CoPd (space group P-3m1) by hybrid DFT (HSE06) (remark: doubtful: it includes the strain energy of another functional's geometry) => formation energy -0.1 eV/atom
Cu2SiS3 (space group Fdd2) by hybrid DFT (HSE06) => formation energy -0.6 eV/atom
SrMgGa4 (space group P6/mmm) by DFT-PBEsol => formation energy -0.3 eV/atom
rhombohedral Sr2AuAl (space group R3m) by DFT (r2SCAN) => formation energy -0.5 eV/atom
hexagonal CaAu2Al (space group P6_3/mmc) by DFT-PBEsol => formation energy -0.7 eV/atom
monoclinic W2Mo3S5Se5 (space group Cm) by optB88-vdW (remark: doubtful: it includes the strain energy of another functional's geometry) => formation energy -0.8 eV/atom
orthorhombic ZrTi2Co6P6 (space group Fmmm) by DFT-PBEsol (remark: doubtful: it relaxed to a cell whose proportions differ from the given one's by over 8%) => formation energy -0.9 eV/atom
triclinic K2Sb2STe2Se (space group P1) by hybrid DFT (HSE06) => formation energy -0.7 eV/atom
trigonal Ag5Cu (space group P-3m1) by hybrid DFT (HSE06) (remark: doubtful: it includes the strain energy of another functional's geometry) => formation energy 0.0 eV/atom
monoclinic BaIrPtS4O2 (space group C2) by DFT (LDA) (remark: doubtful: it includes the strain energy of another functional's geometry) => formation energy -1.0 eV/atom
monoclinic Zr2SeTe3 (space group Pm), nanosheet, number of layers: 1 by HSE06+D3(BJ) (remark: doubtful: it includes the strain energy of another functional's geometry) => formation energy -1.0 eV/atom
orthorhombic CuGaSeTe (space group I2_12_12_1) by PET-OMat-S (machine-learned potential) => formation energy -0.4 eV/atom
beta-OsP4 by MACE-MPA-0 (machine-learned potential) => formation energy -0.4 eV/atom
cubic Ca2MgMoO6 (space group Fm-3m) by hybrid DFT (HSE06) => formation energy -2.6 eV/atom
Hf2CSe (space group P63/mmc) by PET-MAD-S 1.6 (machine-learned potential) => formation energy -1.3 eV/atom
tetragonal SrCuSF (space group P4/nmm) by PET-MAD-S 1.6 (machine-learned potential) => formation energy -2.3 eV/atom
Ag2GeTe3 (space group Cc) by DFT-PBEsol => formation energy 0.0 eV/atom
monoclinic Ba2OHI (space group C2/m) by r2SCAN+D3(BJ)-ATM => formation energy -2.1 eV/atom
SrAl2 (space group P6/mmm) by DFT-PBEsol => formation energy -0.2 eV/atom
monoclinic Bi3SeS3 (space group P2_1/m) by hybrid DFT (HSE06) (remark: doubtful: it includes the strain energy of another functional's geometry) => formation energy -0.2 eV/atom
hexagonal Sr2Au3Ga6 (space group P-62m) by DFT-PBEsol => formation energy -0.5 eV/atom
LiNbO3-type MgTiO3 (space group R3c) by hybrid DFT (HSE06) => formation energy -3.1 eV/atom [observed: MgTiO3 (R-3): formation enthalpy -1570 kJ/mol, or -3.26 eV/atom (298 K, Kubaschewski's thermochemical tables)]
tetragonal TiCoAl (space group I4mm) by DFT (r2SCAN) => formation energy -0.4 eV/atom
AgCuSb (space group P4/nmm) by DFT-PBEsol => formation energy 0.0 eV/atom